Computed values

At the PBE0 level, hexagonal FeGe shows a unit-cell parameter a of 5.066 Å and a cell parameter along the c axis of 4.213 Å. In experiments on it, a = 4.993, c = 4.053 Å (B35 (CoSn-type) kagome, single crystal, 270 K, synchrotron single-crystal XRD). At the HSEsol level, ZnHo2BaO5 [Pnma, #62] shows a unit-cell parameter a of 12.149 Å, a b of 5.624 Å and a cell parameter along the c axis of 6.968 Å. Experimentally, it has a = 7.071, b = 12.342, c = 5.712 Å (orthorhombic green phase (BaY2CuO5 type), (Pbnm setting, x-ray powder Rietveld refinement, on the paper's own axes). According to HSE06, demicheleite-(Cl) (BiSCl) [Pnma, #62] has a unit-cell parameter a of 7.815 Å, a b of 3.991 Å and a cell parameter along the c axis of 10.888 Å. When BiSCl (Pnma) is measured, a = 7.751, b = 3.995, c = 9.992 Å (diffraction, on the paper's own axes). According to rev-vdW-DF2, AlV4S8 [F-43m] has a unit-cell parameter a of 9.601 Å. Experimentally, it has a = 9.688 Å (single crystal, single-crystal X-ray diffraction). According to optB86b-vdW, rock-salt CaSe [Fm-3m] has a unit-cell parameter a of 5.899 Å. Measurements on it find a = 5.927 Å. According to r2SCANh, rock-salt YS [Fm-3m] has a unit-cell parameter a of 5.518 Å. In experiments on it, a = 5.496 Å (cubic). According to B3LYP, orthorhombic EuF3 has a unit-cell parameter a of 6.671 Å, a b of 7.092 Å and a cell parameter along the c axis of 4.453 Å. In experiments on it, a = 6.623, b = 7.018, c = 4.396 Å (293 K, X-ray diffraction, on the paper's own axes). At the LAK level, CdO [Fm-3m] shows a unit-cell parameter a of 4.774 Å. Experiment gives it a = 4.695 Å (298 K). According to PBEsol, In2La2BaS7 [Pbam, #55] has a unit-cell parameter a of 11.486 Å and a cell parameter along the c axis of 4.045 Å. At the vdW-DF-cx level, hcp Gd [P6_3/mmc, #194] shows a unit-cell parameter a of 3.550 Å and a cell parameter along the c axis of 5.663 Å. When Gd (P63/mmc) is measured, a = 3.636, c = 5.782 Å (hcp). At the HSEsol level, stibnite-type Bi2S3 shows a unit-cell parameter a of 11.320 Å, a b of 3.948 Å and a cell parameter along the c axis of 11.012 Å. In the lab, it shows a = 11.345, b = 3.994, c = 11.193 Å (diffraction, on the paper's own axes). According to PBE0, layered VLiO2 [R-3m, #166] has a unit-cell parameter a of 2.917 Å and a cell parameter along the c axis of 14.513 Å. Measurements on it find a = 2.83, c = 14.87 Å (298 K).